Simulation summary

According to PBE, TiMoH (space group Cm) ((100)-plane biaxial strain: -2.4%) has a density of electronic states g(E) within roughly 0.2 eV on either side of the Fermi level of 0.732 states/eV per atom, a Fermi velocity averaged over the Fermi surface of 3.462 10⁵ m/s, a strain energy of 13.13 meV/atom and an average in-plane stress (tensile positive) of -7.409 GPa. According to PBEsol, MoAl₁₂ (space group Im3̄) (-1% strain applied along the [111] axis) has a mean atomic volume of 16.4 A^3/atom. At the PBE level, La2ZnSiO6 (space group P4/mmm) (remark: doubtful: it includes the strain energy of another functional's geometry) shows a formation enthalpy of -2.63 eV/atom. According to PBE, MnN (space group I4̄m2) ((001)-plane biaxial strain: -0.75%) has a lattice parameter a of 3.012 Å, a unit cell dimension c of 4.368 Å, a volumetric mass density of 5.780 g/cm³, an average distance from each atom to its closest neighbor of 1.860 Å, a minimum first-shell coordination distance d_min of Mn of 1.860 Å and a first-shell Mn bond distance (max.) of 1.860 Å. According to rev-vdW-DF2, ordered Sn₀.₅Ge₀.₅S (space group P4mm) has a computed band-gap energy of 0.27 eV. According to MACE-MPA-0 (machine-learned potential), TaWCN (space group R3m) has an elastic stiffness c11 of 300.1 GPa, an elastic stiffness c12 of 327.3 GPa, an elastic stiffness c13 of 242.7 GPa, an elastic stiffness c33 of 439.6 GPa and an elastic stiffness c44 of -296.6 GPa. In experiments on La3Tl (Pm-3m), the volume is 33.75 Å³/atom (diffraction). According to r2SCAN, La₃Tl (space group Pm3̄m) has a mean atomic volume of 32.6 A^3/atom. At the GW (G0W0 from PBE) level, GeC₇ (space group P4̄3m) shows a computed lowest direct band-gap energy E_dir of 3.545 eV. According to HSE06, Pb₃HfTi₂O₉ (space group Cm) has a computed band-gap energy of 3.41 eV. According to PBE, AuSbS₂ (space group C2/m) (P = 4 GPa) has a first-shell S bond distance (max.) of 2.765 Å and a (V − V0)/V0 of -7.630 %. As measured, unstrained MnSe (P63mc) has a volume of 24.70 Å³/atom (diffraction). At the PBE level, MnSe (space group I4̄m2) ((110)-plane biaxial strain: -3.6%) shows a mean atomic volume of 23.9 A^3/atom. At the CHGNet 0.3.0 (machine-learned potential) level, ordered Mg₀.₇₅Cd₀.₁₂₅Zn₀.₁₂₅Se (space group Cmmm) ((100)-plane biaxial strain: +1%) shows a strain energy of 0.751 meV/atom and an average in-plane stress (tensile positive) of 0.632 GPa. At the PW91 level, monoclinic NaOH ((010)-plane biaxial strain: +2.25%) shows a conduction-band effective mass of 0.49 m_0. Measurements on Pd3Fe (Pm-3m) find a formation enthalpy of -63.99 kJ/mol (high-temperature direct synthesis calorimetry). At the MACE-MPA-0 (machine-learned potential) level, Pd₃Fe (space group P4/mmm) (remark: not the ground state) shows a formation enthalpy of -0.10 eV/atom. According to LDA, ReMoO₅ (space group Cc) (P = 8 GPa) (remark: doubtful: the average over energy may be far from the value at the Fermi level itself, and can even change the other way) has a density of electronic states g(E) within roughly 0.4 eV on either side of the Fermi level of 0.375 states/eV per atom. At the PBEsol level, SrZnF4 (space group Cmc21) shows a formation enthalpy of -3.11 eV/atom.